{"formula": "HfPdCuSn", "sg": "F4̄3m, no. 216", "xc": "r2SCAN meta-GGA", "remark": "without LO-TO splitting", "highest optical phonon frequency at Γ [1/cm]": 148}
{"formula": "WAl₂Cu", "sg": "P4/mmm, no. 123", "xc": "DFT (PBEsol)", "average DOS within approximately ±0.2 eV of the Fermi level [states/eV per atom]": 0.485, "modulus of rigidity (Hill average) [GPa]": 57.87, "polycrystalline Young's modulus (Hill) [GPa]": 155.3, "elastic modulus C11 [GPa]": 303.6, "elastic modulus C12 [GPa]": 94.26, "elastic modulus C13 [GPa]": 123.8}
{"formula": "Fr2AgInCl6", "sg": "Fm-3m", "xc": "PET-MAD-S 1.6 (machine-learned potential)", "E_form [eV per atom]": -1.69}
{"formula": "Ba2TaS2Se2", "sg": "I4/mmm", "xc": "DFT-LDA", "volume [Å3/atom]": 25.7}
{"formula": "BaB₂GeO₆", "sg": "R3̄, no. 148", "xc": "PET-OMat-S (machine-learned potential)", "volume [Å3/atom]": 12.2}
{"formula": "CaIrSn₃", "sg": "I4mm, no. 107", "xc": "r2SCAN meta-GGA", "c-axis resistivity–mean free path product [10⁻¹⁶ Ω m²]": 16.33}
{"formula": "GaAl5P3As3", "sg": "P3m1", "xc": "DFT (PBEsol)", "shear sound speed (polycrystalline) [km/s]": 3.539, "θD from the mean sound velocity [K]": 421.4}
{"formula": "In₂AlNP₂", "sg": "I4̄m2, no. 119", "xc": "r2SCAN meta-GGA", "E_form [eV per atom]": -0.31}
{"formula": "KLaZr₂O₆", "sg": "P4/mmm, no. 123", "xc": "HSE06 hybrid DFT", "calculated Eg [eV]": 4.57}
{"formula": "ZrAuGa₂", "sg": "P4/mmm, no. 123", "xc": "SCAN", "volume [Å3/atom]": 17.1}
{"formula": "NaScS₂", "sg": "R3m, no. 160", "xc": "r2SCAN meta-GGA", "average lattice thermal conductivity at 300 K [W/(m·K)]": 5.923, "lattice thermal conductivity perpendicular to the c axis at 300 K [W/(m·K)]": 7.541, "κL along the c axis at 300 K [W/(m·K)]": 2.687, "orientation-averaged phonon thermal conductivity at 300 K for isotopically pure material [W/(m·K)]": 5.945}
{"formula": "Sc₂GeTe", "sg": "R3̄m, no. 166", "xc": "r2SCAN meta-GGA", "average DOS within approximately ±0.2 eV of the Fermi level [states/eV per atom]": 0.139, "intraband plasma frequency ωp (isotropic average) [eV]": 2.158, "bare in-plane plasma frequency ωp,ab [eV]": 2.195, "Drude ħω_p (c-axis component) [eV]": 2.082, "directionally averaged resistivity–mean free path product [10⁻¹⁶ Ω m²]": 60.74, "resistivity–mean free path product in the basal plane [10⁻¹⁶ Ω m²]": 58.89}
{"formula": "CoNi₂Mn", "sg": "R3̄m, no. 166", "xc": "DFT (PBEsol)", "magnetization M [Bohr magnetons per atom]": 0.57}
{"formula": "KAlC₂O₆", "sg": "R3̄, no. 148", "xc": "DFT (PBEsol)", "zero-frequency electronic refractive index (directional average)": 1.614, "double refraction (ne − no)": -0.194}
{"formula": "Pb₂SbI", "sg": "R3̄m, no. 166", "xc": "SCAN+rVV10", "volume [Å3/atom]": 35.1}
{"formula": "SrAg2Sn2", "sg": "I4/mmm", "xc": "TM", "volume [Å3/atom]": 24.8, "measured": "volume = 25.58 Å³/atom (diffraction)"}